Calculated properties

crystal & space group & system & functional & remark & result & measured \\
\hline
tetragonal In2Ga5Sb7 & I-4m2, #119 & - & PET-OMAD-S (machine-learned potential) & - & min. optical phonon freq. at Γ (imag. as negative) 30.75 1/cm; κl,avg (300 K) 9.513 W/mK; κL perpendicular to c at room temperature 11.09 W/mK; orientation-averaged phonon thermal conductivity at room temperature for isotopically pure material 9.600 W/mK & - \\
tetragonal La2PtCuC & P4/mmm, #123 & in the unit cell of La2CoCuC & optB88-vdW & - & density of states within about 0.2 eV of the Fermi energy 0.728 states/eV per atom & - \\
cubic NbTiMo2 & F-43m, #216 & - & DFT-PBEsol & - & elastic Debye temperature θD 347.9 K & - \\
tetragonal InGa2AlAs4 & I-42m, #121 & - & DFT-r2SCAN & without LO-TO splitting & maximum zone-center phonon frequency (no LO-TO splitting) 366 1/cm & - \\
orthorhombic Bi2S2Se & Immm, #71 & - & DFT (LDA) & - & theoretical min. direct gap 0.690 eV & - \\
orthorhombic Ag2Se & Cmcm, #63 & - & HSEsol & - & theoretical electronic band gap 1.32 eV & Ag2Se (P212121): band gap 0.08 eV (293 K) \\
triclinic BaBO3 & P1, #1 & P = 3 GPa & evGW0@r²SCAN & - & theoretical min. direct gap 6.585 eV & - \\
trigonal PbSiCSn & P3m1, #156 & - & DFT-HSE06 & - & density of states within about 0.2 eV of the Fermi energy 0.259 states/eV per atom; average Fermi velocity 8.966 10⁵ m/s & - \\
rhombohedral Pb3Hg2Se5 & R3m, #160 & - & optB88-vdW & - & formation enthalpy -0.28 eV atom⁻¹ & - \\
zinc-blende BP & F-43m & -1.2% uniaxial strain along [001] & r²SCANh & - & mean atomic volume 11.5 Å³ per atom & unstrained BP (F-43m): volume 11.77 Å³/atom (diffraction) \\
monoclinic BiTeS & C2/m, #12 & +3.6% uniaxial strain parallel to [010] & PET-OMAD-S (machine-learned potential) & - & mean atomic volume 30.5 Å³ per atom & - \\
tetragonal Ta4CrRu3N4 & I4mm, #107 & - & DFT-PBEsol & - & density of states within about 0.4 eV of the Fermi energy 0.732 states/eV per atom; VRH shear modulus G 163.8 GPa; Young's modulus (Voigt–Reuss–Hill average) 420.3 GPa; highest phonon frequency at q = 0 for the cell used in the calculation 650.4 1/cm; alloy formation enthalpy from the P4/nmm parent compounds TaCrN and TaRuN 20.79 meV/atom; VRH Poisson's ratio 0.283 & - \\